First-principles data

KRbY2Cd2As4 in Cm, (001)-plane biaxial strain: +3%, cell clamped out of plane by DFT-PBE → computed band-gap energy 0.66 eV
CsMgBi in P4/nmm by GW (G0W0@PBE) → computed band-gap energy 1.00 eV
rock-salt SrSe in Fm-3m by GW (G0W0@PBE) → computed band-gap energy 3.57 eV; vs experimental value: band gap = 3.81 eV (NaCl structure, 2 K, indirect, X-Gamma)
PtAl5 in P4/mmm, in the unit cell of NiAl5 by DFT-PBEsol → computed band-gap energy 0.00 eV
stishovite (SiO2) in P42/mnm by HSE06@PBE → computed band-gap energy 6.95 eV; vs experimental value: optical gap = 8.75 eV (single crystal, 290 K, optical absorption threshold)
Cu2ZrSiO6 in R3 by DFT-PBEsol → computed band-gap energy 0.00 eV
GeSi5N8 in Pm, biaxially strained by +2% in the (001) plane by rSCAN → computed band-gap energy 4.33 eV
PbAl4 in R-3m by LDA (VWN) → computed band-gap energy 0.00 eV